DFT results

Calculations on Ag3Mg2Sn [No. 12] with DFT (PBEsol) yield a volumetric mass density of 7.313 g/cm^3 and an avg. distance from Ag to its 8 NNs of 2.895 Å. Calculations on AlGaInN5Sc2 [No. 8] with r2SCAN+D3(BJ)-ATM yield a direction-averaged hole mass m_h (harmonic mean) of 0.658 m_0. Calculations on FeSi2 [Fm-3m] with DFT (PBEsol) yield a wavenumber of the lowest-lying optical phonon at the Brillouin zone centre (negative if imaginary) of 310.7 cm-1. Calculations on BiHfNi [No. 216] (under biaxial strain of -3% in the (110) plane) with HSE06 hybrid DFT yield a density of states within about 0.2 eV of the Fermi energy of 0.416 states/eV per atom, a mean Fermi velocity ⟨v_F⟩ of 6.446 10⁵ m/s, an E_strain of 21.05 meV per atom and a mean biaxial stress (tension positive) of -6.198 GPa. Calculations on BaLaSn2Zn2 [No. 164] (using the BaSrZn2Sn2 cell parameters) with DFT-LDA yield a density of states within about 0.2 eV of the Fermi energy of 0.514 states/eV per atom. Calculations on CaO3Zr [No. 167] with DFT (PBEsol) yield an enthalpy of formation of -3.4 eV atom⁻¹. Experimentally, CaO3Zr (Pnma) has a formation enthalpy of -1776 kJ/mol (powder, 298.15 K, hydrofluoric acid solution calorimetry). With r2SCAN meta-GGA, we obtain for CuAl3P2Te2 [P-4m2] a calculated direct band gap of 0.867 eV. With HSE06 hybrid DFT, we obtain for GdKTe2 [No. 166] a cell volume per atom of 36 Å3/atom. In the lab, GdKTe2 (R-3m) shows a volume of 35.66 Å³/atom (diffraction). With r2SCAN meta-GGA, we obtain for Ca2SeTe3Zn2 [No. 8] an enthalpy of formation of -1.2 eV atom⁻¹. With r2SCAN meta-GGA, we obtain for Ba2PdSe [No. 166] an enthalpy of formation of -1.4 eV atom⁻¹. Calculations on Ge2Pd [No. 58] with DFT (PBEsol) (remark: without LO-TO splitting) yield a highest Γ-point phonon frequency of 242 cm-1. With r2SCAN meta-GGA, we obtain for CoIrMnSn [No. 47] (remark: doubtful: it relaxed to a cell whose proportions differ from the given one's by over 8%) a Hill-averaged Poisson ratio of 0.318, a longitudinal wave speed c_L in a polycrystal of 4.707 km/s, a transverse acoustic velocity v_T in polycrystalline form of 2.432 km/s and a θ_D from elastic constants of 330.9 K. Calculations on Br6SrTh [No. 148] (under biaxial strain of -1% in the (0001) plane) with r2SCAN meta-GGA yield an E_strain of 0.433 meV per atom and a mean biaxial stress (tension positive) of -0.188 GPa. With DFT (PBEsol), we obtain for Mg2S4SeZn3 [No. 44] a θ_D from elastic constants of 318.2 K. With PET-OMAD-S (machine-learned potential), we obtain for AlGaNSb [No. 160] (remark: without LO-TO splitting) a highest Γ-point phonon frequency of 681 cm-1. Calculations on Mg2Zn3S3Te2 [R3m] with revPBE0 yield a calculated bandgap of 2.0 eV. Calculations on α-Zr (strained +3% in shear between [11-20] and [0001]) with EAM (force field) yield an E_strain of 3.145 meV per atom and a shearing stress (τ) of 1.423 GPa. With DFT-LDA, we obtain for ordered PtS1.5Te0.5 [No. 156] (biaxially strained by +3% in the (0001) plane, cell otherwise fixed) a density of states within about 0.2 eV of the Fermi energy of 0.203 states/eV per atom. With DFT-LDA, we obtain for cubic CaO3Si perovskite (under biaxial strain of +1.5% in the (110) plane) a calculated bandgap of 3.8 eV. With r2SCAN meta-GGA, we obtain for Sc2InAlN4 [P2/m] (+1.2% uniaxial strain along [100]) a calculated direct band gap of 1.937 eV. Calculations on CoSiY [No. 129] with r2SCAN meta-GGA yield a net magnetization of 0.1 μ_B/atom. With MS2, we obtain for AgH4MoNSe4 [No. 82] a calculated bandgap of 1.0 eV. With DD-r2SCANH, we obtain for GeHfO4 [No. 65] (under biaxial strain of +3% in the (001) plane) a calculated direct band gap of 4.048 eV. With r2SCAN+D3(BJ), we obtain for Br4ClIIn2 [No. 8] a calculated bandgap of 2.8 eV.